Computed values

| compound | symmetry | case | experimental value | method | remark | result |
|---|---|---|---|---|---|---|
| orthorhombic AlNa3P2 | Ibam | - | - | derived from AMSET without the carriers' screening of phonons (r2SCAN's bands fitted to HSE06's, with spin-orbit coupling), and from the phonons' Boltzmann equation (r2SCAN) | - | figure of merit zT at 600 K and optimal hole doping, with κl scaled from its 300 K value 0.411 |
| ZnNi2O4 | I41/a | - | - | r2SCAN+U | without scattering by spins | lattice thermal conductivity along the a axis at 300 K from the Boltzmann transport equation with r2SCAN+U 21.54 W/mK; r2SCAN+U phonon thermal conductivity in the b direction at 300 K from the Boltzmann transport equation 21.54 W/mK; c-axis lattice thermal conductivity at 300 K from the Boltzmann transport equation with r2SCAN+U 22.82 W/mK; largest eigenvalue of κ_lat (r2SCAN+U, phonon BTE, T = 300 K) 22.82 W/mK; κl,avg (300 K, isotopically pure, BTE, r²SCAN+U) 22.55 W/mK |
| orthorhombic FeO4P | Imma | - | FeO4P (Pnma): ordered moment 4.15 μB (for Fe, at 2 K, by neutron diffraction, on a powder) | r2SCAN+U | - | largest site-resolved magnetic moment 4.06 μB; volume magnetization μ0M 0.00 T; energy advantage of parallel spin alignment over the best alternative arrangement -37 meV per magnetic atom |
| tetragonal Ba2O4Sc | I4/mmm | - | - | r2SCAN, for the best-conducting or the mean polarisation | above a zero of ε1 at 0.83 eV that is too damped to count | lowest plasmon energy for the most conductive or the average polarisation 2.12 eV |
| monoclinic CdGeO3 | C2/c | - | volume 12.98 Å³/atom (diffraction) | r2SCAN+rVV10 | - | V/N 12.8 A^3/atom |
| orthorhombic Ba3BiBr2 | Immm | - | - | r2SCAN+rVV10 | - | mass per unit volume 5.45 g/cm^3; energy relative to competing phases 26 meV per atom; atomisation energy per atom 3.80 eV atom⁻¹; density of states at the Fermi energy 0.39 per eV per atom |
| Cu2Sb-type MnAlGe | P4/nmm | - | - | r2SCAN, from the Fermi surface | - | average unscreened plasma frequency 3.58 eV |
| rhombohedral Cu15Li2Pr2 (10-10) | R-3m | - | - | DFT-r2SCAN | - | electron work function 3.97 eV |
| orthorhombic KNa2P | Pmmn | - | - | HSEsol | - | V/N 27.3 A^3/atom |
| orthorhombic CoHf6N4 | Cmcm | - | - | DFT-r2SCAN | - | bulk modulus B0 221 GPa |
| tetragonal GeSSc2 | I4_1/amd | temperature: 300 | - | Boltzmann equation in r2SCAN | - | mean phonon Γ/ω (r2SCAN, 300 K) 0.5 %; wave-like tunneling fraction of the lattice thermal conductivity at 300 K from the Boltzmann transport equation with r2SCAN 2.19 % |
| monoclinic BaLi3Sn2 | C2/m | - | - | DFT-r2SCAN | - | heat of formation -0.53 eV atom⁻¹ |